DFT results

We ran MGGAC on MoNb2O8 (space group Cmm2, No. 35) (-3.6% uniaxial strain along [010]) and found that its computed E_g (direct) is 2.399 eV.

When In3Co (space group P42/mnm, No. 136) (+2.25% uniaxial strain along [110], other dimensions held) is calculated with PET-OMat-S (machine-learned potential), the elastic strain energy is 3.686 meV atom⁻¹ and the stress along the uniaxial loading direction (positive for tension) is 2.411 GPa.

We ran AM05 on Mn2SiGe (space group P21) and found that its net spin moment is 0.48 μB per atom. In experiments on MnSi0.5Ge0.5 (alloy, B20 cubic chiral, P213), the saturation moment per atom is 0.5 μB (high-field magnetization).

When TaSn2MnO8 (space group Cmmm, No. 65) is calculated with HSE12, the maximum local spin moment is 3.550 μB.

We ran r²SCAN on TaNb8 (space group I4/mmm, No. 139) and found that its average volume per atom is 18.0 A^3/atom.

We ran HSE on Co4Sc5Ge (space group P4/mmm, No. 123) and found that its DOS near E_F (about ±0.2 eV) is 0.286 states/eV per atom, its spin polarization around the Fermi energy is 5.44 % and its maximum local spin moment is 1.659 μB.

When SnGeSeTe (space group Pm, No. 6) (-1.5% biaxial strain in the (001) plane) is calculated with HSE, the computed VBM–CBM gap is 0.54 eV.

We ran r²SCAN+rVV10 on PtNiNb6 (space group Pm-3, No. 200) and found that its formation energy is -0.26 eV per atom.

We ran GGA-PBEsol on Ag2Li7 (space group P-31m, No. 162) and found that its DOS near E_F (about ±0.2 eV) is 0.368 states/eV per atom.

When Pb2CaSrSe4 (space group Imma, No. 74) is calculated with GGA-PBEsol, the average volume per atom is 28.3 A^3/atom.

We ran GFN1-xTB (tight binding) on LiAg9 (space group Pmmm, No. 47) and found that its Voigt–Reuss–Hill shear modulus is 18.92 GPa, its VRH Young's modulus is 52.63 GPa, its Hill-averaged Poisson ratio is 0.391, its v_L (polycrystal) is 3.480 km/s, its polycrystalline transverse sound velocity is 1.474 km/s and its Debye temperature Θ_D from the average sound velocity is 187.1 K.

When Ga3Al5Rh8 (space group R3, No. 146) is calculated with WC (remark: doubtful: it includes the strain energy of another functional's geometry), the total energy minus that of the P1 configuration in which 58% of pairs are unlike is -0.533 meV atom⁻¹.